Computed values

At the r²SCAN level, the Ca-Sm-Ga compound CaSmGa in P63/mmc shows a volume of 26.7 Å³ per atom.

According to r²SCAN, the Er-Ni-Cu-Al compound Er3NiCu2Al3 in P-62m has a density of 7.82 g/cm³, an energy above competing phases of 0 meV/atom and a states at Fermi level of 0.66 per eV per atom.

At the HSE level, CdZnSe2 in P-4m2 shows a calculated least direct gap of 1.80 eV and a calculated band gap with spin-orbit coupling of 1.66 eV. When CdZnSe2 (alloy, F-43m) is measured, the band gap is 2.1 eV (experimental value quoted from Adachi's 2009 compilation).

At the r²SCAN+U level, Fe2Ge3O8 in P43212 shows a largest atomic moment of 3.31 μB, a magnetisation of 0.00 T and a lead of parallel spins over the best other order of -13 meV per magnetic atom.

At the r²SCAN level, BaSrBiSbO6 in R3 shows a formation energy of -2.22 eV per atom.

At the HSE06+D3 level, Ga36TeSe35 in P3m1 shows a net magnetic moment of 0.00 μB per atom.

According to r²SCAN, V6CrSi (vanadium chromium silicide) in Pm-3 has a largest atomic moment of 1.74 μB, a magnetisation of 0.02 T, a size of the spin polarisation at Fermi level of 6 % and a lead of parallel spins over the best other order of 88 meV per magnetic atom.

According to r²SCAN, the (211) surface of Si3As4 in P-43m (remark: may be polar) has a surface energy of 0.85 J/m².

According to r²SCAN, YCo(CN)6 (yttrium hexacyanocobaltate(III)) in P63/mmc has a net magnetic moment of 0.00 μB per atom.

At the G0W0 from r²SCAN level, GaAsSe in Pnma (start: r²SCAN) shows a least direct gap by G0W0 from r2SCAN of 1.95 eV and an excess of the least direct gap over the band gap by G0W0 from r2SCAN of 0.02 eV.

At the r²SCAN level, the (11-20) surface of Ir3Zn in P63/mmc shows a work function of 4.98 eV.

At the r²SCAN level, the Ta-Mo-Ni compound Ta6Mo5Ni in Immm shows a formation energy of -0.18 eV per atom.

According to r²SCAN, Sr2Pt2Ga in C2/c has a bulk modulus of 73 GPa.

At the G0W0 from r²SCAN level, CdZn4S5 (cadmium zinc sulfide) in R3m shows a calculated band gap by G0W0 of 3.03 eV. In the lab, CdZn4S5 (alloy, F-43m) shows a band gap of 3.25 eV (film, 190 nm, optical absorption).

At the r²SCAN+rVV10 level, LuGaO3 (lutetium gallium oxide) in P63cm shows a calculated least direct gap of 3.34 eV.

According to r²SCAN, the (110) surface of Si2ON2 in Cmc21 (atoms: as cut) has a semilocal ionisation energy of 6.44 eV and a semilocal electron affinity of 0.86 eV.